Computed values

In3ZnPSe4 (space group P1) / r²SCAN / electron effective mass: 0.14 m₀
MgP2O6 (space group C2/m), on the lattice of MgAs2O6 / GGA-PBEsol / lowest Γ-point phonon frequency excluding acoustic modes (imaginary reported as negative): -414.6 cm⁻¹ / mean high-frequency relative permittivity: 2.853 / direction-averaged n(0): 1.689 [measured: unstrained MgP2O6 (amorphous): refractive index = 1.4974 (at 546.1 nm)]
PtSn3S3Se5 (space group P3m1) / r2SCAN+rVV10 / heat of formation: -0.47 eV per atom
MgCd3STe3 (space group Amm2) / WC / calculated direct gap Eg,dir: 0.485 eV
ZrSnSi2O7 (space group C2) / r²SCAN / lowest Γ-point phonon frequency excluding acoustic modes (imaginary reported as negative): 38.24 cm⁻¹
Rh2Cu3 (space group I4/mmm) / GGA-PBEsol / atomic volume: 12.4 Å³/atom
Al3Co2Mg (space group P4/mmm) / WC / mean density of states in a window of roughly ±0.2 eV centred on EF: 0.498 states/eV per atom
TiVGe4 (space group C2/m) / GGA-PBEsol / mean density of states in a window of roughly ±0.2 eV centred on EF: 0.564 states/eV per atom / Hill shear modulus: 91.50 GPa / E_VRH: 223.0 GPa / νH: 0.218 / speed of sound (longitudinal, polycrystalline): 5.945 km/s / transverse elastic wave velocity in the polycrystal: 3.568 km/s
Zr3HfCN2 (space group Imm2), on the lattice of HfNb3CN2 / GGA-PBEsol / electrical resistivity at 300 K: 35.0 micro-ohm cm
Cu8Ge (space group I4/mmm) / r²SCAN / mean density of states in a window of roughly ±0.4 eV centred on EF: 0.284 states/eV per atom
Sc2TiC2 (space group C2/c) / GGA-PBEsol (remark: doubtful) / λep: 0.264 / electronic MFP λe (T = 300 K): 4.916 nm
Y2Pd4AlGa3 (space group Amm2) / MACE-MPA-0 (machine-learned potential) / heat of formation: -0.80 eV per atom
sodium tetrachlorozincate (Na2ZnCl4) (space group Cmmm) / WC / heat of formation: -1.55 eV per atom
InAlCdGeSbAs3 (space group P1) / r²SCAN / electron effective mass: 0.04 m₀
FeMnSe2 (space group P-4m2), on the lattice of MnFeS2 / HSE / net magnetization: 1.75 Bohr magnetons per atom
Ga2Li2S3Se (space group R3m) / optB88-vdW (remark: doubtful: it includes the strain energy of another functional's geometry) / heat of formation: -0.63 eV per atom
Y2SeO5 (space group Aem2) / r2SCAN+rVV10 / electron effective mass: 1.77 m₀
PtBaSi3 (space group I4mm) / GGA-PBEsol / lowest Γ-point phonon frequency excluding acoustic modes (imaginary reported as negative): 116.8 cm⁻¹
Al4BAs3Sb2 (space group R3m), at 0.5 GPa / GGA-PBEsol / calculated E_gap: 0.00 eV
Ga2Rh3V (space group P4/mmm) / GGA-PBEsol / mean density of states in a window of roughly ±0.2 eV centred on EF: 0.503 states/eV per atom / Hill shear modulus: 98.02 GPa / E_VRH: 257.3 GPa / elastic stiffness c11: 381.5 GPa / elastic stiffness c12: 118.8 GPa / elastic stiffness c13: 190.1 GPa
kotulskite (palladium monotelluride), -0.75% uniaxial strain along [0001] / HSE / mean density of states in a window of roughly ±0.2 eV centred on EF: 0.391 states/eV per atom / strain energy per atom: 0.420 meV/atom / uniaxial stress (tension positive): -0.868 GPa
SrCs2F4 (space group I4/mmm), +1% biaxial strain in the (001) plane / GGA-PBEsol / mean high-frequency relative permittivity: 2.270 / direction-averaged n(0): 1.507 / Δn (ne − no): 0.021
IrPdGeSi (space group P4mm) / vdW-DF2 (remark: doubtful: it includes the strain energy of another functional's geometry) / heat of formation: 0.09 eV per atom
dizirconium silicide (Zr2Si) (space group I4/mcm), -0.8% biaxial strain in the (001) plane / HSE / atomic volume: 19.0 Å³/atom [measured: unstrained Zr2Si (I4/mcm): volume = 19.29 Å³/atom (diffraction)]
ZnYSbO (space group P4/nmm) / MACE-MPA-0 (machine-learned potential) / Hill shear modulus: 22.03 GPa / E_VRH: 60.36 GPa / elastic stiffness c11: 123.5 GPa / elastic stiffness c12: 64.11 GPa / elastic stiffness c13: 56.40 GPa / elastic stiffness c33: 101.6 GPa
AlB2-type scandium diboride, -0.8% biaxial strain in the (0001) plane / GGA-PBEsol / lattice constant a: 3.103 Å / length of lattice vector c: 3.499 Å / crystal density: 3.788 g/cc / average nearest-neighbour interatomic distance: 2.029 Å / shortest Sc–X distance (X in the first shell): 2.504 Å / longest Sc–neighbour distance in the first coordination sphere: 2.504 Å [measured: unstrained ScB2 (AlB2 type, P6/mmm): a = 3.146, c = 3.517 Å, density = 3.67 g/cm³ (298 K)]
CsRbCaThSe4 (space group P2/m) / r²SCAN / highest Γ-point phonon frequency of the simulation cell: 197.3 cm⁻¹ / enthalpy of mixing ΔH_mix from the P2/m end members Rb2CaThSe4 and Cs2CaThSe4: 0.490 meV/atom
AlIn4N5 (space group R3m) / HSE / calculated direct gap Eg,dir: 0.972 eV
VNbCSn (space group P-3m1) / GGA-PBEsol / atomic volume: 14.4 Å³/atom
Ga3BP4 (space group P-4m2) / HSE / calculated direct gap Eg,dir: 1.365 eV
Mn5Si (space group Cmmm) / GGA-PBEsol / speed of sound (longitudinal, polycrystalline): 6.973 km/s / transverse elastic wave velocity in the polycrystal: 3.409 km/s / θD^el: 519.1 K
Ca2Ta2O7 (space group Fd-3m) / B3LYP+SOC / calculated E_gap: 4.00 eV